At the DFT (r2SCAN) level, Ru4TaTi3 [P4/mmm, tetragonal] shows an atomic volume of 15 Å³ per atom.
In the lab, unstrained V2MgO6 (C2/m) shows a volume of 11.28 Å³/atom (diffraction). According to MACE-MPA-0 (machine-learned potential), V2MgO6 [C2/m, monoclinic] (-1.2% axial strain in the [100] direction) (remark: doubtful: a label or description may not fit the structure that was computed) has an atomic volume of 14 Å³ per atom.
At the CHGNet 0.3.0 (machine-learned potential) level, Zn2BeSe3 [P3m1, trigonal] (under 1 GPa pressure) shows an atomic volume of 21 Å³ per atom.
At the r2SCAN-L level, Ti4CN3 [P-3m1] shows an atomic volume of 10 Å³ per atom.
At the GFN1-xTB (tight binding) level, AlGa3P4 [P-4m2, tetragonal] shows an atomic volume of 22 Å³ per atom.
At the r2SCAN+D3(BJ) level, Zr2S2SeTe [P3m1, trigonal] shows an atomic volume of 25 Å³ per atom.
According to vdW-DF3-opt2, NiInSb [F-43m, cubic] has an atomic volume of 20 Å³ per atom.
At the DFT-PBEsol level, Sc2CSb [P6_3/mmc, hexagonal] shows an atomic volume of 17 Å³ per atom.
According to r2SCAN+D3(BJ), Ga3InAsSb3 [Pm, monoclinic] has an atomic volume of 28 Å³ per atom.
At the DFT-PBEsol level, Cd3S2Se [Immm] (at 1 GPa) shows an atomic volume of 20 Å³ per atom.
According to r2SCAN-L, MgZn [Cmmm] has an atomic volume of 17 Å³ per atom.
According to DFT (r2SCAN), Pt2NbTa [C2/m, monoclinic] (+1.6% isotropic strain within the (001) plane) has an atomic volume of 17 Å³ per atom.
At the DFT (r2SCAN) level, Cs3RbS2 [P-4m2] shows an atomic volume of 44 Å³ per atom.
At the DFT (r2SCAN) level, LaYSc2Au4In4 [C2/m] shows an atomic volume of 23 Å³ per atom.
At the hybrid DFT (HSE06) level, KBr2 [C2/m, monoclinic] shows an atomic volume of 42 Å³ per atom.
According to DFT (r2SCAN), AlAu2 [P6_3/mmc, hexagonal] (remark: doubtful: it relaxed to a cell whose proportions differ from the given one's by over 8%) has an atomic volume of 18 Å³ per atom.
At the DFT (r2SCAN) level, Zn2Ni2NbTi [P-3m1, trigonal] (under 5 GPa pressure) shows an atomic volume of 13 Å³ per atom.
According to DFT (LDA), Sc3InY2O6 [C2/m, monoclinic] has an atomic volume of 16 Å³ per atom.
According to PET-OMat-S (machine-learned potential), GaBP2 [P-4m2] (+0.8% uniaxial strain along [100]) has an atomic volume of 16 Å³ per atom.
At the r2SCAN+rVV10 level, GaAuO2 [R-3m, rhombohedral] (under 10 GPa pressure) shows an atomic volume of 11 Å³ per atom.
At the DFT (r2SCAN) level, InZnCa [C2/m, monoclinic] shows an atomic volume of 24 Å³ per atom.
At the rVV10 level, AlIn2Y [P4/mmm, tetragonal] shows an atomic volume of 24 Å³ per atom.
At the rVV10 level, SnSiSe4 [P-1, triclinic] (remark: doubtful: it relaxed to a cell whose proportions differ from the given one's by over 8%) shows an atomic volume of 25 Å³ per atom.
According to HISS, Rb4PbP2 [R-3m] has an atomic volume of 42 Å³ per atom.
At the SCAN+rVV10 level, Mg2Bi2AsP [C2] shows an atomic volume of 27 Å³ per atom.
As measured, Ca2Ta2O7 (Fd-3m) has a volume of 12.67 Å³/atom (diffraction). At the B3LYP+SOC level, Ca2Ta2O7 [Fd-3m] shows an atomic volume of 13 Å³ per atom.
According to DFT-PBEsol, InAlSb2 [R3m] (+1.6% uniaxial strain along [11-20]) has an atomic volume of 32 Å³ per atom.
According to GFN1-xTB (tight binding), Ag7Sn [Fm-3m] has an atomic volume of 18 Å³ per atom.
At the DFT (r2SCAN) level, GeSn10C [P3m1, trigonal] shows an atomic volume of 31 Å³ per atom.
According to mBEEF, Fe3Cd2Si [R-3m, rhombohedral] (+1.6% isotropic strain within the (0001) plane) has an atomic volume of 15 Å³ per atom.
At the DFT (r2SCAN) level, KInC2O6 [R-3] shows an atomic volume of 13 Å³ per atom.
According to DFT (r2SCAN), Al3MgSr [I-4m2, tetragonal] has an atomic volume of 24 Å³ per atom.